InAlPBi (space group #160) was studied in PBE, where its calculated band gap equals 0.00 eV. Within PBE, Cu2CdHfO4 (space group #12) (+2% biaxial strain parallel to (001)) is found to have a volume of 14.8 Å³ per atom. Within AM05, H4CoO2BrCl (space group #8) (ferromagnetic) (remark: doubtful: the gap is so narrow that the bands may be crossed or inverted) is found to have a calculated band gap of 0.06 eV. Within RPBE, cubic CaTiO3 (space group Pm-3m) is found to have a volume of 12.1 Å³ per atom. Experiment gives CaTiO3 (Pnma) a volume of 11.17 Å³/atom (298 K, diffraction).